{"compound": "Co₅AgNi₄", "space_group": "#156", "method": "EAM (force field)", "V/N [A^3/atom]": 11.7}
{"compound": "SiSn", "space_group": "#8", "method": "r2SCAN+rVV10", "V/N [A^3/atom]": 26.6}
{"compound": "Ta₂NbCN₂", "space_group": "#6", "method": "GGA-PBEsol", "V/N [A^3/atom]": 11.5}
{"compound": "MgZnSeTe", "space_group": "Pmm2", "method": "PBEsol+U", "V/N [A^3/atom]": 27.1}
{"compound": "Mg3ZnO4", "space_group": "P-43m", "system": "-0.5% biaxial strain in the (001) plane", "method": "PET-OMat-S (machine-learned potential)", "V/N [A^3/atom]": 12.2}
{"compound": "In₄Al₂AsSb₅", "space_group": "#156", "method": "r2SCAN meta-GGA", "V/N [A^3/atom]": 32.1}
{"compound": "cubic perovskite barium zirconate", "method": "PET-MAD-S 1.6 (machine-learned potential)", "V/N [A^3/atom]": 14.8, "measured": "volume 14.73 Å³/atom (diffraction)"}
{"compound": "TaNbN₂", "space_group": "#12", "method": "CHGNet 0.3.0 (machine-learned potential)", "V/N [A^3/atom]": 11.0}